DFT results

La2SeF4 (space group R-3m) by DD-RSH-CAM with spin-orbit coupling => calculated lowest direct band-to-band transition energy minus band gap in DD-RSH-CAM 0.00 eV
VTiSr3O7 (space group I4mm) by r²SCAN+U => calculated direct band gap 0.84 eV
AlGaCdS4 (space group I-4) by HSE06 => total magnetic moment per atom 0.00 μB/atom
HoFeCo (space group Imma), (013) surface by r²SCAN => work function 3.39 eV
Al4GeO8 (space group C2/m), temperature: 300, mass of: Ge, mass: 47.9 by Boltzmann equation in the hybrid HSE06, with Ge's mass set to 47.9 => proportion of lattice thermal conductivity due to interband phonon tunnelling at 300 K (Boltzmann transport, HSE06, modified mass for one element) 1.82 %, relative contribution of four-phonon processes to the scattering of heat-carrying modes at 300 K, from the HSE06 Boltzmann transport equation with the atomic mass of one element modified 3.3 %, phonon mean free path at 50% cumulative lattice thermal conductivity at 300 K (BTE, HSE06, one element's mass changed) 47.1 nm, HSE06 phonon BTE thermal conductivity in the a direction at 300 K with a modified mass for one atomic species 17.55 W m⁻¹ K⁻¹, BTE-calculated LTC along the b axis at 300 K using the HSE06 hybrid functional with one element assigned a different mass 44.12 W m⁻¹ K⁻¹, c-axis lattice thermal conductivity κl at T = 300 K from Boltzmann transport with the HSE06 hybrid functional and a modified mass for one element 22.12 W m⁻¹ K⁻¹
PtBa3O4 (space group I4/mmm) by r²SCAN => shear modulus μ 33 GPa, elastic modulus (E) 89 GPa
Be4Co (space group I4/m) by r²SCAN => total magnetic moment per atom 0.00 μB/atom
Cu2MgSiSe4 (space group Pmn21) by ensemble Monte Carlo (on r²SCAN's valleys corrected by HSE06) => (v_peak − vd(2E_peak))/v_peak for electrons 28 %, peak drift velocity vp of electrons 1.45 10⁷ cm/s, electric field to reach 90% of the maximum electron drift velocity 22 kV/cm, Monte Carlo electron mobility along the field 810 cm2/V·s, electric field at peak electron drift velocity 30 kV/cm, electron ⟨E⟩ at 100 kV/cm 0.438 eV
CuKTe (space group P63/mmc) by HSE06 => V/N 29.3 Å3/atom [experiment: volume 28.57 Å³/atom (diffraction)]
ScLiRb2Cl6 (space group Fm-3m) by G0W0 from r²SCAN => calculated lowest direct QP bandgap (G0W0, before subtracting the exciton binding energy) 7.19 eV
YNbO8Se2 (space group P21/c) by strained cells' levels (r²SCAN, without spin-orbit coupling) => CBM deformation potential E_def 0.4 eV
In4HfC4 (space group P-3m1) by r²SCAN => shear modulus μ 67 GPa, elastic modulus (E) 171 GPa
Co2HfSi2 (space group I4/mmm) by r²SCAN => mass density 8.96 g/cm³, formation energy with respect to competing phases -11 meV/atom, cohesive energy per atom 5.72 eV atom⁻¹, DOS at the Fermi level 0.40 per eV per atom
Mg4YLi3 (space group P4/mmm) by r²SCAN => E_f -0.06 eV atom⁻¹
Heusler AlTaNi2, gap: HSE06, wavelength: 365, period: 100, width: 30, height: 100 by Meep, on r²SCAN => extinction ratio of the wire-grid polariser at a wavelength of 365 nm 34.5 dB, wire grid polarizer transmission (365 nm) 71 %
InAu2Te3(11-1) surface (space group Cc) by r²SCAN+rVV10 => surface energy γ 0.42 J/m2
AgCuIn2Te2S2 (space group C2) by r²SCAN+rVV10 => mass density 5.59 g/cm³, formation energy with respect to competing phases 59 meV/atom, cohesive energy per atom 3.39 eV atom⁻¹
Hg3BeTe4 (space group P-43m), (331) surface by r²SCAN+rVV10 => surface energy γ 0.38 J/m2
Ag2GaAlO4 (space group P-3m1) by Boltzmann equation in r²SCAN => off-diagonal share of the lattice thermal conductivity at 300 K from r2SCAN Boltzmann transport 1.00 %, κph anisotropy ratio (max/min, 300 K, r2SCAN-BTE) 1.07, worst-direction phonon thermal conductivity kph at 300 K (Boltzmann transport, r2SCAN) 26.01 W m⁻¹ K⁻¹, average phonon linewidth-to-frequency ratio at 300 K from the Boltzmann transport equation with r2SCAN 1.10 %, average lattice thermal conductivity at 300 K (r2SCAN) 27.3 W m⁻¹ K⁻¹
GaCu2Ca2 (space group Immm) by r²SCAN => V/N 20.4 Å3/atom
Ni3SrS3 (space group P63/m) by r²SCAN+rVV10 (remark: the magnetic order is undecided) => maximum local magnetic moment 0.68 μB, magnetic polarization J 0.00 T, abs(P(EF)) 0.00 %, E(lowest non-FM order) − E(FM) -36 meV per magnetic atom
K2CuTaSe4 (space group Fddd) by r²SCAN => electronic contribution to the dielectric constant 4.73
Ga12CaO19 (space group P63mc) by r²SCAN => V/N 10.3 Å3/atom
Ni5ErB2 (space group Immm) by r²SCAN, Reuss's bound at 300 K => Reuss bulk modulus KR at 300 K (r2SCAN) 191.5 GPa